First-principles data

1. Zn2SSe [P3m1], (11-20) surface, 7.9 Å film: PBE calculated Eg^dir 2.335 eV
2. GaAlN2 [P3m1]: HSE06@PBE calculated electronic band gap 3.98 eV
3. rock-salt BaO [Fm-3m], (001) surface, 13.7 Å film: PBEsol VBM depth below vacuum 3.14 eV [experiment: BaO (Fm-3m): ionisation energy = 5 eV (photoemission threshold)]
4. ordered Mg0.25Zn0.75O [#221]: optB86b-vdW calculated largest energy gap near the Fermi level 1.255 eV, calculated HOMO-LUMO gap 1.255 eV [experiment: Mg0.25Zn0.75O (alloy, wurtzite, P63mc): band gap = 3.8 eV (film, 300 K, optical absorption)]